Task: estimate the rev-vdW-DF2 result for TiMoS₂Te₂ (P6̄m2, no. 187) (using the ZrMoS₂Te₂ cell parameters).
Answer: density of states within about 0.2 eV of the Fermi level 0.638 states/eV per atom, spin polarisation near the Fermi level 33.62 % and largest spin moment on one atom 0.185 μB

Task: estimate the DFT (r2SCAN) result for Zr₃O (P6₃22, no. 182) (at a pressure of 15 GPa).
Answer: lattice constant a 5.484 Å, lattice constant c 5.045 Å, density 7.321 g/cm³, mean distance to the nearest neighbour 2.214 Å, shortest distance from Zr to its first shell of neighbours 2.214 Å and longest distance from Zr to its first shell of neighbours 2.214 Å
When Zr3O (P6322) is measured, a = 5.617, c = 5.185 Å (powder, doped, neutron diffraction).

Q: What does PBEsol+D3 give for Au2GaAsSe4 (I-4)?
A: The formation energy is 0.04 eV/atom.

Q: What does MACE-MPA-0 (machine-learned potential) give for FeRhO₄ (Imm2, no. 44)?
A: The volume is 10.8 Å³/atom.

Q: What does DFT-PBEsol give for In2Al5P3As4 (R3m) (at 3 GPa)?
A: The mean electron effective mass is 0.32 m_e.

Task: estimate the r2SCAN+D3(BJ)-ATM result for C₅H₅Cl₃Zr (P2₁/m, no. 11) (at a pressure of 1.5 GPa).
Answer: volume 13.5 Å³/atom

Q: What does DFT (r2SCAN) give for Ta₂SiGe (Pmmm, no. 47)?
A: The volume is 16.2 Å³/atom.

Q: What does PET-MAD-S 1.6 (machine-learned potential) give for Ag₂SnTe₃ (Cmc2₁, no. 36)?
A: The bulk modulus is 42 GPa.

Q: What does r2SCAN+rVV10 give for Mn₃Ga₂Si (Cmmm, no. 65)?
A: The density of states within about 0.2 eV of the Fermi level is 0.408 states/eV per atom, the spin polarisation near the Fermi level is -21.75 % and the largest spin moment on one atom is 2.761 μB.

Q: What does BEEF-vdW give for Ca₂La₂CuAgO₈ (Amm2, no. 38) (using the Ba₂La₂CuAgO₈ cell parameters)?
A: The density of states within about 0.4 eV of the Fermi level is 0.283 states/eV per atom.

Q: What does HSE12s give for PdCo2PtIn2 (P3m1)?
A: The volume is 16.4 Å³/atom.

Q: What does HSEsol give for AuAg (Pm3̄m, no. 221) (remark: doubtful: it includes the strain energy of another functional's geometry)?
A: The energy relative to the P21/m structure is 41.72 meV/atom.

Q: What does DFT (r2SCAN) give for InGaAlSb3 (Cm) (-1.5% uniaxial strain along [001]) (remark: without LO-TO splitting)?
A: The highest zone-center phonon frequency is 309 cm-1.

Q: What does TPSSh give for AlInS₂ (R3m, no. 160)?
A: The volume is 20.0 Å³/atom.

Q: What does r2SCAN+D3(BJ) give for C₆H₁₀O₃ (P3₂, no. 145) (remark: without LO-TO splitting)?
A: The highest zone-center phonon frequency is 3451 cm-1.

Task: estimate the DFT (LDA) result for Co₂AlSi (Fm3̄m, no. 225) (spin-restricted).
Answer: volume 10.5 Å³/atom

Q: What does PBEsol+DMFT give for Zr₂Ni₄GaSb (P3̄m1, no. 164) (ε_[11̄00] = -1%, uniaxial)?
A: The largest lasting moment of a d shell in the paramagnet is 0.060 μB, the largest instantaneous moment of a d shell is 1.029 μB and the mass enhancement of the quasiparticles is 1.185.

Q: What does DFT (r2SCAN) give for Ge5S2Se3 (I4/mmm)?
A: The volume is 21.2 Å³/atom.

Q: What does DFT (LDA) give for 1T-TaS2 (P-3m1) (-2.25% uniaxial strain along [11-20], other dimensions held)?
A: The density of states within about 0.2 eV of the Fermi level is 0.452 states/eV per atom and the mean Fermi velocity is 5.803 10⁵ m/s.

Q: What does PBEsol+D3(BJ) give for C₂H₄FNS (P1̄, no. 2)?
A: The calculated smallest direct gap is 2.957 eV.

Q: What does DFT-PBEsol give for LaNiGeN (P4/nmm)?
A: The formation energy is -0.95 eV/atom.

Q: What does hybrid DFT (HSE06) give for Zr₄PtSi₄ (C2/m, no. 12)?
A: The calculated band gap is 0.00 eV.

Task: estimate the WC result for inverse Heusler Fe₂CoGe.
Answer: net magnetic moment 1.25 μB/atom
When Fe2CoGe (F-43m) is measured, the saturation moment per atom is 1.35 μB (polycrystal, 5 K, SQUID magnetometry at 5 T).

Q: What does hybrid DFT (HSE06) give for Nb₃CrC₂N₂ (P3m1, no. 156) (ferromagnetically ordered)?
A: The calculated band gap is 0.00 eV.

Task: estimate the hybrid DFT (HSE06) result for Cd₅HgSTe₅ (Pmm2, no. 25).
Answer: volume 33.5 Å³/atom

Q: What does DFT (r2SCAN) give for Ba₂SrTi₃O₉ (Cm, no. 8) (strained +4.5% in shear between [001] and [100])?
A: The energy relative to the unstrained cell is 7.518 meV/atom and the shear stress is 4.711 GPa.

Q: What does PBEsol+DMFT give for NbRh₂Co (P4/mmm, no. 123)?
A: The largest lasting moment of a d shell in the paramagnet is 0.340 μB, the largest instantaneous moment of a d shell is 1.710 μB and the mass enhancement of the quasiparticles is 1.397.

Task: estimate the r2SCAN+rVV10 result for Ti₃SSe₅ (Cm, no. 8).
Answer: calculated band gap 0.00 eV

Task: estimate the r2SCAN+D3(BJ) result for Si₂C₃ (Imma, no. 74).
Answer: longest distance from C to its first shell of neighbours 1.521 Å

Q: What does DFT-PBEsol give for CoCu (R3̄m, no. 166)?
A: The density of states within about 0.2 eV of the Fermi level is 0.988 states/eV per atom, the mean Fermi velocity is 3.400 10⁵ m/s, the spin polarisation near the Fermi level is -65.23 %, the largest spin moment on one atom is 1.541 μB and the energy relative to the Amm2 structure is 26.89 meV/atom.

Q: What does SevenNet-0 (machine-learned potential) give for CaRhF₆ (R3̄m, no. 166)?
A: The formation energy is -2.30 eV/atom.

Task: estimate the DFT (r2SCAN) result for Ga₃In₄As₄Sb₃ (R3m, no. 160) ((0001) plane strained biaxially by -2%).
Answer: energy relative to the unstrained cell 9.142 meV/atom and mean in-plane stress, positive in tension -2.628 GPa